[HSE06] cesium hexachloroosmate (Cs2OsCl6) (Fm-3m), (111)-oriented surface, 11.7 Å film: net magnetic moment = 0.22 μB per atom
[PBEsol+D3] Cs4Cl3Br (I4/mmm) (remark: doubtful): hole mass (harmonic mean over directions) = 1.577 m_e
[HSE06] K3AuSe2 (R-3c): lattice constant a = 8.986 Å, lattice constant c = 18.31 Å [lab value: a = 8.903, c = 18.09 Å (diffraction)]
[PBEsol] Be2Zn4TeSe5 (Cm): formation energy = -0.60 eV per atom
[HSE12] magnesium indium selenide (MgIn2Se4) (I-42m), (101)-oriented surface, 5.2 Å film: theoretical band gap = 2.56 eV
[HSE06] YScPd (Pnma), (001)-oriented surface, 12.5 Å film: theoretical band gap = 0.00 eV
[r2SCAN] In3GaP2As2 (R3m), Si_P center (site 4 of 4), 1 in 12: lattice constant a = 4.167 Å, lattice constant c = 82.22 Å, mean distance from the doped site to its 4 nearest neighbours = 2.551 Å, change in volume per atom = 0.275 %
[HSE06] SrMg2CrN4 (Pmn2_1): theoretical smallest direct gap = 2.962 eV
[r2SCAN] magnesium silicide (Mg2Si) (P4/nmm), neutral V_Si center, 24-atom cell, Mg-rich: formation energy = 0.90 eV
[r2SCAN] Pb2Sn2S3Se (P4mm) (remark: doubtful: the gap is so narrow that the bands may be inverted): hole mass (harmonic mean over directions) = 0.185 m_e
[HLE16] Mg2CdHgTe4 (Amm2), Bi substituting for Te (next to 1 Cd, 1 Hg and 2 Mg), 1 in 16 (remark: doubtful): net spin moment of the cell = 0.998 μB
[r2SCAN] La2CuO4 (Cmce), Ba substituting for La, 1 in 8: lattice constant a = 5.326 Å, lattice constant b = 13.32 Å, lattice constant c = 5.378 Å, mean distance from the doped site to its 8 nearest neighbours = 2.771 Å, change in volume per atom = 0.079 %
[HSEsol] Nb2CuCS2 (P3m1), (11-20)-oriented surface, 6.6 Å film: theoretical band gap = 0.00 eV
[r2SCAN] HfFe2Al (P4/mmm): lattice constant a = 4.198 Å, lattice constant c = 3.050 Å
[HSEsol] Y3NiCu2Al3 (P-62m), (10-10) surface, 12.0 Å film: theoretical band gap = 0.00 eV
[r2SCAN] Pd2CuSn (P4/mmm), neutral V_Cu center, 32-atom cell: density of states within about 0.4 eV of the Fermi level = 0.358 states/eV per atom
[HSE06] SiGe (P4_122), (001)-oriented surface, 4.2 Å film, hydrogen-capped: electron affinity = 2.67 eV
[PBEsol] VCrFeSi (F-43m), (110)-oriented surface, 6.0 Å film: work function = 4.82 eV
[EV93] TiMo2TaS8 (P-6m2), Re_Mo center, 1 in 6: density of states within about 0.4 eV of the Fermi level = 0.435 states/eV per atom, largest spin moment on one atom = 0.005 μB
[HSE06] Ba2CuP2O8 (C2/m), (001) surface, 6.6 Å film (remark: not the ground state): surface energy = 0.32 J/m²
[HSE06] VSi2O6 (C2/c), (001)-oriented surface, 10.0 Å film: net magnetic moment = 0.11 μB per atom
[vdW-DF-cx] CuAgCl8 (C2) (remark: doubtful: it relaxed to a cell whose proportions differ from the given one's by over 8%): energy of mixing from AgCl4 and CuCl4 in the C2/m structure = 4.192 meV/atom
[SCAN] CsAuTe2Se (C2/c), Hg_Au center, 1 in 6: theoretical widest gap near the Fermi level = 0.557 eV, theoretical gap between filled and empty levels = 0.000 eV
[r2SCAN] copper germanium selenide (Cu2GeSe3) (Cmc2_1), (100)-oriented surface, 11.7 Å film: ionization potential = 4.82 eV